revTPSS predicts that RuMn2C6As6 in P-31m, no. 162 has a net magnetization of 0.67 μ_B/atom.
PET-OMat-S (machine-learned potential) gives Al3Sr2Ge in Pmm2, no. 25 a bulk modulus K of 42 GPa.
MS0 predicts that RhPt3 in Pm-3m, no. 221 (under an applied pressure of 4 GPa) has a mean atomic volume of 14.2 Å³/atom.
PBEsol predicts that Ag6P2O6SeS in R3, no. 146 has a formation enthalpy of -0.33 eV atom⁻¹.
HSE06+D3(BJ) predicts that Mo2WS2Se4 in Cm, no. 8 (uniaxial strain ∥ [010]: +1.2%) has a calculated E_gap of 1.43 eV.
PBEsol gives Nb2HfC2N in P3m1, no. 156 (remark: without LO-TO splitting) an ω_max(Γ) of 633 cm-1.
HSE06 gives Si3Ge in C2/m, no. 12 a mean atomic volume of 20.7 Å³/atom.
MS0 gives ZnNiLa2 in Amm2, no. 38 (+3% (001) biaxial strain, out-of-plane dimension fixed) a mean density of states in a window of roughly ±0.2 eV centred on EF of 0.896 states/eV per atom and an average vF of 2.438 10⁵ m/s.
mBEEF predicts that Ca2AuB in R3m has a mean density of states in a window of roughly ±0.2 eV centred on EF of 0.619 states/eV per atom and an average vF of 4.170 10⁵ m/s.
TASK predicts that AlScO3 in R-3, no. 148 has a me* of 3.01 m_0.
HSE06 gives Nb2PtSi2 in Immm (remark: without LO-TO splitting) an ω_max(Γ) of 518 cm-1.
LDA predicts that IrTaSi in F-43m, no. 216 has a mean atomic volume of 16.9 Å³/atom. In experiments on IrTaSi (Pnma), the volume is 14.64 Å³/atom (diffraction).
PET-OMAD-S+D3(BJ) (machine-learned potential) gives SrCaNBr in R-3m a formation enthalpy of -1.65 eV atom⁻¹.
WC predicts that Al4GaN5 in Imm2, no. 44 (remark: doubtful: it includes the strain energy of another functional's geometry) has a formation enthalpy of -1.45 eV atom⁻¹.
PBEsol gives AuBaSi in Pmma, no. 51 a S-wave velocity of the polycrystalline material of 1.830 km s⁻¹ and an elastic Debye temperature θD of 205.3 K.
MS2 predicts that W in Pm-3n (-2.4% biaxial strain in the (110) plane) has a mean density of states in a window of roughly ±0.2 eV centred on EF of 0.317 states/eV per atom.
PET-OMat-S (machine-learned potential) predicts that AlCoBa2 in R3m, no. 160 has a formation enthalpy of 0.01 eV atom⁻¹.
TM predicts that RhV in Cmmm, no. 65 (under biaxial strain of +3% in the (100) plane) has a mean atomic volume of 13.8 Å³/atom. In the lab, unstrained RhV (P4/mmm) shows a volume of 13.58 Å³/atom (diffraction).
r²SCAN gives YInSc2N4 in R-3m, no. 166 a formation enthalpy of -1.56 eV atom⁻¹.
PBEsol gives Os2LaB2 in Fddd, no. 70 a room-temperature resistivity of 42.6 uOhm cm.
PBEsol gives In3S2 in R-3m, no. 166 (constrained to the Sc3S2 lattice) a lowest ω_opt(Γ) (< 0 if imaginary) of 95.63 cm-1.
RS-DDH gives Ag2TeI6 in R-3 a calculated E_gap of 2.45 eV.
r²SCAN gives InGa2P3 in P3m1 (-0.8% biaxial strain in the (0001) plane) a strain energy of 1.564 meV atom⁻¹ and a mean in-plane stress σ∥ (positive = tensile) of -1.441 GPa.
mTASK predicts that In2BaP2 in R-3m, no. 166 has a harmonic average of the effective mass of holes over crystal directions of 0.210 m_0.
r²SCAN predicts that IrAgS2 in R-3m, no. 166 has a harmonic average of the effective mass of holes over crystal directions of 0.667 m_0.
HISS gives InGeS3 in C2/m, no. 12 (under biaxial strain of -3% in the (001) plane) a calculated E_gap of 2.36 eV.
r²SCAN predicts that Al4PSb3 in I-42m (remark: without LO-TO splitting) has an ω_max(Γ) of 388 cm-1.
PBEsol predicts that V2Ta in P-3m1 (on the lattice of V2W) has a phonon-limited basal-plane resistivity at room temperature of 28.89 uOhm cm, a phonon-limited resistivity along the c axis at room temperature of 24.34 uOhm cm, an electron-phonon coupling parameter of 1.212 and an electron MFP at room temperature of 1.920 nm.
r²SCAN predicts that SnPdMgLi in F-43m, no. 216 has a mean density of states in a window of roughly ±0.2 eV centred on EF of 0.258 states/eV per atom, an average vF of 10.20 10⁵ m/s, an intraband plasma frequency ωp (isotropic average) of 6.539 eV and a mean ρ0 × λ over crystal directions of 12.06 10⁻¹⁶ Ω m².
r²SCAN predicts that Zn3InMgCa in I4/mmm, no. 139 has a ρ_calc of 5.161 g/cm3, an avg. NN distance rNN of 2.912 Å, a length of lattice vector a of 4.876 Å, a lattice constant c of 20.32 Å, an average distance from Mg to its 14 nearest neighbors of 3.105 Å and an average distance from In to its 14 nearest neighbors of 3.109 Å.
r²SCAN gives MgSe in Cmc21, no. 36 a G_VRH of 17.56 GPa, a VRH-averaged elastic modulus E of 47.19 GPa, a highest Γ-point phonon frequency of the simulation cell of 317.9 cm-1, a polycrystalline Poisson's ratio ν (Hill average) of 0.344, a polycrystalline longitudinal sound velocity of 4.746 km s⁻¹ and a S-wave velocity of the polycrystalline material of 2.316 km s⁻¹.
r²SCAN gives Nb3SeS8 in C2/m, no. 12 a calculated E_gap of 0.00 eV.